tetragonal Ta3In (space group P4/mmm) / HSE06 hybrid DFT / atomic volume: 18.7 Å^3/atom
tetragonal CsZnTlF4 (space group I4mm) / DFT-LDA / atomic volume: 16.6 Å^3/atom
Cd4SSeTe2 (space group P-42m) / DFT (PBEsol) / atomic volume: 30.1 Å^3/atom
trigonal Ag3O (space group P-31m) / HSE12 / atomic volume: 15.5 Å^3/atom; vs lab value: volume 15.16 Å³/atom (diffraction)
monoclinic BaAl2O4 (space group C2) / DFT (PBEsol) / atomic volume: 14.8 Å^3/atom; vs lab value: BaAl2O4 (P6322): volume 14.88 Å³/atom (diffraction)
rhombohedral LiNO3 (space group R32) / DFT-LDA / atomic volume: 9.3 Å^3/atom
trigonal ZnO (space group P3m1) / r2SCAN meta-GGA / atomic volume: 11.8 Å^3/atom; vs lab value: ZnO (P63mc): volume 11.90 Å³/atom (293 K, diffraction)
tetragonal VTa2 (space group I4/mmm) / HSE06 hybrid DFT / atomic volume: 16.5 Å^3/atom